Calculated properties

Crystal	Symmetry	System	Method	Result	experiment
TiTe2	-	sheet	PBE+D3(BJ)	lattice constant a 3.667 Å; mean distance to the nearest neighbour 2.757 Å; height between the outermost atoms 3.533 Å	-
Zr₂AlAsTe₂	P4̄m2	-	GGA-PBE	lattice constant a 3.790 Å; lattice constant c 9.576 Å; density 6.513 g/cm³; mean distance to the nearest neighbour 2.845 Å; mean distance from Zr to its 8 nearest neighbours 2.928 Å	-
Ta₃Ti	Cmmm	-	GGA-PBE	lattice constant a 3.318 Å; lattice constant b 4.653 Å; lattice constant c 9.338 Å; density 13.61 g/cm³; mean distance to the nearest neighbour 2.851 Å; mean distance from Ta to its 8 nearest neighbours 2.863 Å	-
ordered In₀.₅Ga₀.₅Se₀.₅Te₀.₅	-	isolated sheet, parallel-stacked bilayer, Se on top of Te	PBE+D3(BJ)	lattice constant a 4.033 Å; mean distance to the nearest neighbour 2.638 Å; height between the outermost atoms 14.36 Å; spacing of the two layers' centres 9.109 Å	-
VTe2	-	sheet, two layers, parallel, Te over V	PBE+D3(BJ)	lattice constant a 3.510 Å; mean distance to the nearest neighbour 2.679 Å; height between the outermost atoms 10.23 Å; spacing of the two layers' centres 6.715 Å	-
diindium tritelluride (In₂Te₃)	-	isolated sheet, bilayer, 180° twist, Te on top of Te	PBE+D3(BJ)	lattice constant a 4.192 Å; mean distance to the nearest neighbour 2.922 Å; height between the outermost atoms 17.95 Å; spacing of the two layers' centres 10.90 Å	-
AsSbSe2Te	-	sheet, two layers, parallel, Se over Se	PBE+D3(BJ)	lattice constant a 3.948 Å; mean distance to the nearest neighbour 2.769 Å; height between the outermost atoms 17.38 Å; spacing of the two layers' centres 10.42 Å	-
PtSSe	-	isolated sheet, bilayer, 180° twist, Se on top of Se	PBE+D3(BJ)	lattice constant a 3.628 Å; mean distance to the nearest neighbour 2.445 Å; height between the outermost atoms 7.763 Å; spacing of the two layers' centres 5.195 Å	-
Zr₃O	P6₃22	-	GGA-PBEsol	lattice constant a 5.587 Å; lattice constant c 5.158 Å; density 6.899 g/cm³; mean distance to the nearest neighbour 2.251 Å; mean distance from Zr to its 2 nearest neighbours 2.251 Å	Zr3O (P6322): a = 5.617, c = 5.185 Å (powder, doped, neutron diffraction)
MnFe₆Co	Amm2	-	GGA-PBEsol	lattice constant a 3.943 Å; lattice constant b 7.893 Å; lattice constant c 5.568 Å; density 8.604 g/cm³; mean distance to the nearest neighbour 2.409 Å; mean distance from Fe to its 8 nearest neighbours 2.414 Å	-
CdZnTe2	P3m1	-	GGA-PBEsol	lattice constant a 4.410 Å; lattice constant c 7.302 Å; density 5.846 g/cm³; mean distance to the nearest neighbour 2.673 Å; mean distance from Cd to its 4 nearest neighbours 2.771 Å	-
platinum diselenide (PtSe₂)	-	isolated sheet	PBE+D3(BJ)	lattice constant a 3.706 Å; mean distance to the nearest neighbour 2.517 Å; height between the outermost atoms 2.650 Å	-
ZrAsBr	-	sheet, two layers, parallel, As over Br	PBE+D3(BJ)	lattice constant a 3.778 Å; mean distance to the nearest neighbour 2.691 Å; height between the outermost atoms 10.04 Å; spacing of the two layers' centres 6.751 Å	-
Ge₂Sb₂S₅	-	isolated sheet, double layer, interlayer rotation 180°, S over a subsurface S site	r²SCAN+rVV10	lattice constant a 3.846 Å; mean distance to the nearest neighbour 2.668 Å; height between the outermost atoms 28.25 Å; spacing of the two layers' centres 15.56 Å	-
ordered In₀.₅Ga₀.₅Se	-	isolated sheet, two monolayers stacked with a 180° twist, selenium over hollow sites	PBE+D3(BJ)	lattice constant a 3.896 Å; mean distance to the nearest neighbour 2.573 Å; height between the outermost atoms 13.23 Å; spacing of the two layers' centres 8.110 Å	-
HfCo₂	Fd3̄m	-	r²SCAN	lattice constant a 6.789 Å; density 12.58 g/cm³; mean distance to the nearest neighbour 2.538 Å; mean distance from Hf to its 16 nearest neighbours 2.846 Å	a = 6.918 Å (C15 Cu2Mg type)
HfSeTe	-	isolated sheet, parallel-stacked bilayer, Te on top of Se	PBE+D3(BJ)	lattice constant a 3.809 Å; mean distance to the nearest neighbour 2.738 Å; height between the outermost atoms 10.41 Å; spacing of the two layers' centres 7.041 Å	-
rock-salt barium telluride	Fm3̄m	-	GGA-PBEsol	lattice constant a 6.959 Å; density 5.221 g/cm³; mean distance to the nearest neighbour 3.480 Å; mean distance from Te to its 6 nearest neighbours 3.480 Å	a = 6.99 Å (rock-salt, 298 K), density 5.13 g/cm³ (298 K)
ThZn2	P6/mmm	-	r²SCAN	lattice constant a 4.513 Å; lattice constant c 3.650 Å; density 9.356 g/cm³; mean distance to the nearest neighbour 2.798 Å; mean distance from Th to its 14 nearest neighbours 3.248 Å	a = 4.2, c = 4.17 Å (diffraction)
InScSTe2	-	sheet, two layers, turned 180°, S over In	PBE+D3(BJ)	lattice constant a 4.040 Å; mean distance to the nearest neighbour 2.750 Å; height between the outermost atoms 16.18 Å; spacing of the two layers' centres 9.613 Å	-
BiSbSeTe2	-	sheet, two layers, parallel, Te over Te	PBE+D3(BJ)	lattice constant a 4.205 Å; mean distance to the nearest neighbour 3.005 Å; height between the outermost atoms 18.11 Å; spacing of the two layers' centres 10.92 Å	-
Zn2SeS	P-4m2	-	GGA-PBE	lattice constant a 3.954 Å; lattice constant c 5.589 Å; density 4.595 g/cm³; mean distance to the nearest neighbour 2.400 Å; mean distance from Se to its 4 nearest neighbours 2.464 Å	-
BiSbSe₂Te	-	isolated sheet	PBE+D3(BJ)	lattice constant a 4.142 Å; mean distance to the nearest neighbour 2.899 Å; height between the outermost atoms 7.256 Å	-
HfIn	Pnma	-	GGA-PBEsol	lattice constant a 7.536 Å; lattice constant b 4.086 Å; lattice constant c 5.687 Å; density 11.13 g/cm³; mean distance to the nearest neighbour 2.826 Å; mean distance from Hf to its 7 nearest neighbours 2.988 Å	-
boron nitride (BN)	-	isolated sheet, parallel-stacked bilayer, N on top of B	rev-vdW-DF2	lattice constant a 2.510 Å; mean distance to the nearest neighbour 1.449 Å; height between the outermost atoms 3.282 Å; spacing of the two layers' centres 3.281 Å	-
CoTe2	-	sheet	rev-vdW-DF2	lattice constant a 3.595 Å; mean distance to the nearest neighbour 2.543 Å; height between the outermost atoms 2.939 Å	-
anatase titania	-	-	GGA-PBE	lattice constant a 3.798 Å; lattice constant c 9.705 Å; density 3.790 g/cm³; mean distance to the nearest neighbour 1.946 Å; mean distance from Ti to its 6 nearest neighbours 1.964 Å	a = 3.784, c = 9.507 Å (anatase), density 3.9 g/cm³ (anatase, theoretical density)
ordered LiTa₀.₅Nb₀.₅O₃	R3	-	GGA-PBE	lattice constant a 5.187 Å; lattice constant c 13.96 Å; density 5.879 g/cm³; mean distance to the nearest neighbour 1.940 Å; mean distance from Li to its 6 nearest neighbours 2.178 Å	-
EuGe2	P6/mmm	-	LDA	lattice constant a 4.281 Å; lattice constant c 4.024 Å; density 7.728 g/cm³; mean distance to the nearest neighbour 2.710 Å; mean distance from Eu to its 12 nearest neighbours 3.187 Å	EuGe2 (hexagonal, EuGe2 type, P-3m1): density 6.67 g/cm³ (pycnometry)
TiMoSeS	P3m1	-	GGA-PBEsol	lattice constant a 3.256 Å; lattice constant c 6.594 Å; density 6.992 g/cm³; mean distance to the nearest neighbour 2.456 Å; mean distance from Mo to its 6 nearest neighbours 2.518 Å	-
ordered In₀.₅Ga₀.₅S₀.₅Se₀.₅	-	isolated sheet, parallel-stacked bilayer, Se on top of S	r²SCAN+D3(BJ)	lattice constant a 3.801 Å; mean distance to the nearest neighbour 2.490 Å; height between the outermost atoms 13.73 Å; spacing of the two layers' centres 8.761 Å	-
ordered Ba₀.₅Ca₀.₅NbO₃	Amm2	-	r²SCAN	lattice constant a 8.098 Å; lattice constant b 5.714 Å; lattice constant c 5.751 Å; density 5.732 g/cm³; mean distance to the nearest neighbour 2.150 Å; mean distance from Nb to its 6 nearest neighbours 2.026 Å	-